Computed values

Crystal  Symmetry  Case  lab value  Theory  Remark  Calculated band-gap energy [eV]
Li3InF6  Fm-3m  -  -  PBEsol  -  4.95
Ba2TiSnO6  Fm-3m  -  -  RPBE  -  2.72
rubidium hexafluorostannate  P-3m1  -  -  PBE  -  5.18
ordered Si0.5Ge0.5  Pmma  -2.4% uniaxial strain along [001]  Si0.5Ge0.5 (alloy, amorphous): optical gap = 1.45 eV (film, hydrogenated a-Si,Ge:H, about 50 at.% Ge, glow discharge, Tauc plot)  GW (G₀W₀@PBE)  -  0.69
ScInGa2O6  P3m1  +1% biaxial strain in the (0001) plane  -  WC  -  1.82
Ge2Sb2Se2Te3  Cm  +1.5% uniaxial strain along [100], other dimensions held  -  PBEsol  doubtful: the gap is so narrow that the bands may be crossed or inverted  0.05
Ga5AlN6  P3m1  -1.2% biaxial strain in the (0001) plane  -  GW (G₀W₀@PBE)  -  3.48
ordered AlSb0.25P0.25As0.5  Pm  -3% biaxial strain in the (001) plane, other dimensions held  -  HSE06@PBE  -  0.88
ordered AlP0.5As0.5  P3m1  -  -  GW (G₀W₀@PBE)  -  2.39
ordered AlSe0.5S0.5  P-6m2  +4.5% biaxial strain in the (0001) plane  -  PBEsol+D3(BJ)  -  0.74
orthorhombic tantalum(V) nitride  -  -1% biaxial strain in the (001) plane  -  RPBE  -  1.14
Pt2ZnCoO4  P2/m  -  -  r²SCAN+SOC  -  0.00
WSiC2  P63mc  -  -  TPSS  -  0.00
Mo6CoCu  Pm-3  -  -  LDA  -  0.00
boron nitride  P-6m2  started as P-6m2  optical gap = 6.04 eV (deep-UV cryogenic micro-photoluminescence of the exciton)  GW (G₀W₀@PBE)  -  5.77
VTaSi2  Cmmm  on the lattice of HfTaSi2  -  PBE  -  0.00